Calculated properties

| formula | space group | case | theory | result | experiment |
|---|---|---|---|---|---|
| Fe64AgSi63 | Pm-3m | - | GGA-PBEsol | average volume per atom 10.2 Å³ per atom | - |
| HgIn4P4S | R3m | - | G0W0 from r²SCAN (with r²SCAN's spin-orbit coupling added) | calculated Eg^dir (G0W0+SOC) 1.15 eV; calculated minimum direct gap minus fundamental gap from G0W0 with spin-orbit coupling 0.00 eV | - |
| Ag2CdSiO4 | I-4 | - | HSE | average volume per atom 14.4 Å³ per atom | - |
| Ba2GeSe4 | P2_1/m | - | r²SCAN | E_form -1.60 eV atom⁻¹ | - |
| K2TeO4 | I4/mmm | - | r²SCAN | theoretical density 4.30 g/cm³; decomposition energy (negative if stable) 20 meV/atom; E_coh per atom 3.73 eV atom⁻¹ | - |
| Ti6ZnSn | Pm-3 | - | r²SCAN | theoretical density 5.73 g/cm³; decomposition energy (negative if stable) 35 meV/atom; E_coh per atom 4.31 eV atom⁻¹; DOS at the Fermi level 1.06 per eV per atom | - |
| Ti9SnO20 | C2/m | Pd_{Ti} center | the study of a defect (r²SCAN, against HSE06's band edges) | E_form (mid-gap Fermi level, growth conditions favoring the defect) 0.89 eV | - |
| Sc3HfTa2N6 | Cmcm | (010)-oriented surface | r²SCAN | E_surf 2.06 J m-2 | - |
| ErMn2O5 | Pbam | - | r²SCAN | average volume per atom 10.7 Å³ per atom | volume 10.78 Å³/atom (diffraction) |
| rhombohedral Mn5Al8 | - | - | r²SCAN | theoretical density 4.33 g/cm³; decomposition energy (negative if stable) 107 meV/atom; E_coh per atom 3.64 eV atom⁻¹; DOS at the Fermi level 0.41 per eV per atom | - |
| HfZr2N2 | C2/m | - | r²SCAN | E_form -1.59 eV atom⁻¹ | - |
| BaAs3 | C2/m | - | HSE | calculated Eg^dir 0.85 eV; calculated band-gap energy (incl. SOC) 0.81 eV; theoretical density 5.36 g/cm³; decomposition energy (negative if stable) -16 meV/atom | - |